Calculations on Mg2P2Se6 (R-3) with rev-vdW-DF2 yield a net magnetization of 0.00 μB/atom.
Calculations on LiSn2 (P4/mmm) with r2SCAN yield a photon-energy span of the hyperbolic band of 0.00 eV, a C* of 1, a CIELAB lightness of 96, a red–green coordinate a* of 0.00, a CIE 1976 colour parameter b* of 1 and a minimum principal-axis plasma energy ħω_p,min of 8.40 eV.
With r2SCAN+rVV10, we obtain for Ba3Th3Sb2As4 (P-3m1) a ΔHf of -1.47 eV/atom.
With r2SCAN, we obtain for TcSiP (Cmc2_1) a net magnetization of 0.00 μB/atom.
With PBE, we obtain for Rb2Th2O5 (C2/m) a density of 6.10 g/cc, a formation energy ΔEcp relative to the most competing phases of 59 meV per atom and a crystal binding energy relative to isolated atoms of 6.22 eV/atom.
With r2SCAN with independent particles and r2SCAN's gap, where absorption reaches 1 per μm, we obtain for chalcopyrite cadmium germanium phosphide an absorption onset (α = 1 μm⁻¹) of 1.49 eV.
Calculations on HgTiO3 (R3c) with r2SCAN with independent particles and HSE06's gap, at long wavelengths yield a long-wavelength birefringence in the independent-particle approximation of 0.162 and a n(0) (IPA) of 2.50.
Measurements on Hg3Te2I2 (C2/c) find a volume of 34.77 Å³/atom (diffraction). Calculations on Hg3Te2I2 (I212121) with r2SCAN+rVV10 yield a mean atomic volume of 35.4 Å³/atom.
With r2SCAN+rVV10, we obtain for CdHf2N3 (R-3m) a density of 10.05 g/cc, a crystal binding energy relative to isolated atoms of 6.23 eV/atom and a Fermi-level density of states of 0.272 per eV per atom.
Experiment gives HfGeTe (P4/nmm) a volume of 21.22 Å³/atom (diffraction). Calculations on HfGeTe (P4/nmm) with r2SCAN+D4 yield a mean atomic volume of 21.2 Å³/atom.
In the lab, WSe2 (P63/mmc) shows a band gap of 1.2 eV (layer-type). Calculations on 2H-tungsten diselenide with HSE06 yield a calculated band gap Eg of 1.50 eV.
As measured, NbS2Cl2 (C2/m) has a volume of 21.90 Å³/atom (diffraction). Calculations on NbS2Cl2 (C2/m) with vdW-DF-cx yield a mean atomic volume of 21.5 Å³/atom.
With r2SCAN+rVV10, we obtain for Y2C2HCl (Cm) a calculated band gap Eg of 0.00 eV.
With a fit to the RPA's screening (on r2SCAN's bands), we obtain for ordered TlI1.5Br0.5 (I4mm) a range-separation parameter μ of 1.10 Å⁻¹.
With HSE06 with spin-orbit coupling, we obtain for chalcopyrite ZnSnP2 (I-42d) a HSE06+SOC band gap indirectness (E_dir − Eg) of 0.00 eV and a ΔE_valley (VBM, HSE06) of 0.000 meV.
With r2SCAN+rVV10, we obtain for AgTi4S8 (P2/m) a largest principal plasma frequency of 2.68 eV and a ratio of the largest to the intermediate principal plasma frequency of 1.0.